First-principles data

DFT (LDA) predicts that a 2D sheet of PtSeTe has an electronic density of states near the Fermi level (within about 0.4 eV) of 0.256 states/eV per atom.
DFT-PBEsol gives substitutional silver on the copper site (Ag_Cu) in CuZnAl4 [I422] (1 in 4) an electronic density of states near the Fermi level (within about 0.4 eV) of 0.273 states/eV per atom.
DFT-PBE predicts that CoWP [Pnma] has a mean atomic volume of 12.2 A^3/atom.
DFT-PBE predicts that the GeCo(110) surface [Pm-3m] (4.1 Å film) has a surface formation energy of 0.81 J/m².
DFT-PBEsol predicts that SrHf5 [P2/m] has a calculated band-gap energy of 0.00 eV.
DFT-PBE predicts that TiZrO4 [P2_1] has a crystallographic density D_x of 5.145 g/cc, a mean distance to the closest neighbouring atom of 1.993 Å, a cell length a of 5.022 Å, a lattice parameter b of 5.083 Å, a c lattice constant of 5.207 Å and a conventional-cell β of 99.45 degrees. Experimentally, TiZrO4 (orthorhombic, Pbcn) has a density of 5.06 g/cm³.
DFT (LDA) predicts that a sheet of Ge2SSe [Pmc21] (1 layer) has a valence band maximum below the vacuum level of 4.49 eV. In the lab, Ge2SSe (alloy, Pnma) shows an ionisation energy of 5.6 eV (XPS).
DFT-PBE predicts that NaLiTaNbO6 [R3] has an electron band mass of 1.54 m_e.